Simulation summary

DFT (PBE) run on GaFeO3 (R-3) finished: largest atomic spin magnetic moment = 4.098 Bohr magnetons; vs lab value: GaFeO3 (Pna21): ordered moment 3.9 μB (for Fe, Fe1 site)
PBE+U run on TiVO4 (I41md) finished: largest atomic spin magnetic moment = 1.008 Bohr magnetons
PBE+U run on Ba2Mn3Pd7O14 (C2/m) finished: largest atomic spin magnetic moment = 4.520 Bohr magnetons
DFT (r2SCAN) run on V9Ag3O16 (P-4m2) finished: largest atomic spin magnetic moment = 1.910 Bohr magnetons